We ran LDA on tetragonal Ba3P2TeZn in P4/mmm, #123 and found that its energy of formation is -1.1 eV/atom.

We ran r2SCAN on tetragonal Ge2Si in I4/mmm, #139 and found that its energy of formation is 0.6 eV/atom.

We ran PBE on monoclinic HfPtS2Se2 in C2/m, #12 (remark: doubtful: it includes the strain energy of another functional's geometry) and found that its energy of formation is -0.9 eV/atom.

We ran optB88-vdW on monoclinic GaSbSe2Te in Cm, #8 and found that its energy of formation is -0.3 eV/atom.

We ran r2SCAN on monoclinic Mg5Se2Te3 in C2/m, #12 and found that its energy of formation is -1.1 eV/atom.

We ran PET-MAD-S 1.6 (machine-learned potential) on hexagonal MoS4W in P-6m2, #187 (remark: doubtful: it includes the strain energy of another functional's geometry) and found that its energy of formation is -1.0 eV/atom.

We ran WC on trigonal C2HfW in P3m1, #156 (remark: doubtful: it includes the strain energy of another functional's geometry) and found that its energy of formation is 0.0 eV/atom.

When hexagonal Ca3Sr in P63/mmc, #194 is calculated with PET-MAD-S 1.6 (machine-learned potential), the energy of formation is 0.0 eV/atom.

When tetragonal LaRuSi3 in I4mm, #107 is calculated with RPBE, the energy of formation is -0.7 eV/atom.

We ran SevenNet-0 (machine-learned potential) on rhombohedral Mg6S7Zn in R-3m, #166 and found that its energy of formation is -1.3 eV/atom.

We ran PET-MAD-S 1.6 (machine-learned potential) on monoclinic CuIn2Sn in P21/m, #11 and found that its energy of formation is 0.0 eV/atom.

When monoclinic Cr2Mn2O8Rb in C2/m, #12 is calculated with PBE+U, the energy of formation is -2.0 eV/atom.

We ran revPBE on trigonal AlCu2O4Sc in P-3m1, #164 and found that its energy of formation is -2.0 eV/atom.

When cubic CsSb2 in Fd-3m, #227 is calculated with PBEsol+D3(BJ) (remark: doubtful: it includes the strain energy of another functional's geometry), the energy of formation is -0.3 eV/atom.

We ran LDA on pilsenite (Bi4Te3) and found that its energy of formation is -0.2 eV/atom.

When CoTi (Pm-3m) is measured, the formation enthalpy is -82.6 kJ/mol, or -0.428 eV/atom (298 K, direct synthesis calorimetry). When B2 CoTi in Pm-3m, #221 is calculated with MACE-MPA-0 (machine-learned potential), the energy of formation is -0.4 eV/atom.

When hexagonal CoGeSi in P-62m, #189 is calculated with PET-OMat-S (machine-learned potential), the energy of formation is 0.2 eV/atom.

We ran r2SCAN on SbNbSe4 in Cmmm (remark: doubtful: it includes the strain energy of another functional's geometry) and found that its energy of formation is -0.4 eV/atom.

When orthorhombic AlI2Pb2Pd3 in Imm2, #44 is calculated with r2SCAN+rVV10 (remark: doubtful: it includes the strain energy of another functional's geometry), the energy of formation is -0.3 eV/atom.

Experiment gives Cu3N (Pm-3m) a formation enthalpy of 17.8 kcal/mol, or 0.193 eV/atom (298 K). We ran RPBE on hexagonal Cu3N in P6322, #182 (remark: doubtful: it includes the strain energy of another functional's geometry) and found that its energy of formation is 0.5 eV/atom.

When orthorhombic O8Si3Sn in Cmmm, #65 is calculated with r2SCAN (remark: doubtful: it includes the strain energy of another functional's geometry), the energy of formation is -2.5 eV/atom.

We ran r2SCAN+D3(BJ) on Al2NP in P3m1 and found that its energy of formation is -0.9 eV/atom.

We ran LDA on trigonal AlBNP in P3m1, #156 (remark: doubtful: it includes the strain energy of another functional's geometry) and found that its energy of formation is -0.2 eV/atom.

When tetragonal Ba3O9TiZr2 in P4/mmm, #123 is calculated with PBEsol, the energy of formation is -3.3 eV/atom.

When trigonal Cd5HgS3Te3 in P3m1, #156 is calculated with PBEsol, the energy of formation is -0.4 eV/atom.

We ran rev-vdW-DF2 on trigonal C3Ge3Si2 in P3m1, #156 (remark: doubtful: it includes the strain energy of another functional's geometry) and found that its energy of formation is 0.4 eV/atom.

We ran PBE on cubic Al3BN4 in P-43m, #215 (remark: doubtful: it includes the strain energy of another functional's geometry) and found that its energy of formation is -1.1 eV/atom.

When cubic NiPSc in F-43m, #216 is calculated with r2SCAN, the energy of formation is -1.1 eV/atom.

When rhombohedral Al2BNdO6 in R32, #155 is calculated with PBEsol (remark: not the ground state), the energy of formation is -2.6 eV/atom.

We ran LDA on Ti3W3Zn4 in Amm2 (remark: doubtful: it includes the strain energy of another functional's geometry) and found that its energy of formation is 0.1 eV/atom.

When monoclinic HfN3Ta2 in P2/m, #10 is calculated with r2SCAN, the energy of formation is -1.3 eV/atom.

We ran rVV10 on orthorhombic CoNiSn2 in Pmm2, #25 (remark: doubtful: it includes the strain energy of another functional's geometry) and found that its energy of formation is 0.1 eV/atom.